Calculated properties

We ran RPBE on AuInSn3 in Cc (-0.5% uniaxial strain parallel to [001]) and found that its calculated electronic band gap is 0.00 eV.
When SiGa in I-4m2 is calculated with LDA, the average DOS within approximately ±0.2 eV of the Fermi level is 0.434 states/eV per atom and the average Fermi velocity is 11.50 10⁵ m/s.
We ran PET-MAD-S 1.6 (machine-learned potential) on Sc3InN4 in Pm-3m and found that its formation energy per atom is -1.64 eV atom⁻¹.
When AuAg2Cu2In7 in P2 is calculated with r2SCAN, the a-axis lattice constant is 5.366 Å, the length of lattice vector b is 9.607 Å, the unit cell dimension c is 5.445 Å, the mass per unit volume is 9.050 g/cm3, the mean NN distance is 2.800 Å and the β (conventional cell) is 118.6 °.
When Ge2SbInTe5 in P3m1 (+2.4% biaxial strain parallel to (0001), zero out-of-plane strain) is calculated with PBEsol, the average DOS within approximately ±0.4 eV of the Fermi level is 0.265 states/eV per atom.
We ran PBE on HfNbC2 in P4/mmm and found that its V/N is 11.9 A^3/atom.
When BN in F-43m is calculated with GFN1-xTB (tight binding), the calculated minimum vertical band gap is 9.876 eV. Experiment gives BN (hexagonal (h-BN), P63/mmc) a smallest direct gap of 6.45 eV (film, doped, 300 K, photocurrent excitation spectroscopy).
We ran PBEsol on LiBiCl6 in R-3 (+2% uniaxial strain parallel to [0001]) and found that its V/N is 24.4 A^3/atom.
When HgClI in P-4m2 (sheared by +3% between the [100] and [001] axes) is calculated with HSE06@PBE, the calculated electronic band gap is 1.64 eV.
We ran MACE-MPA-0 (machine-learned potential) on Ru2Pd5Ge2Si2 in P3m1 and found that its lowest zone-centre optic mode frequency (negative when imaginary) is 21.40 cm⁻¹.
We ran PBEsol on an ultrathin sheet of Hf4S3Te3Se2 (in-plane strain: +1%, biaxial) and found that its work function Φ is 5.00 eV.
We ran MACE-MPA-0 (machine-learned potential) on NaBiZr2O6 in R3 and found that its elastic stiffness coefficient c44 is 51.26 GPa, its polycrystalline Poisson's ratio ν (Hill average) is 0.281, its speed of sound (longitudinal, polycrystalline) is 5.590 km/s, its transverse acoustic velocity v_T in polycrystalline form is 3.084 km/s and its Debye temperature from elastic wave velocities is 422.2 K.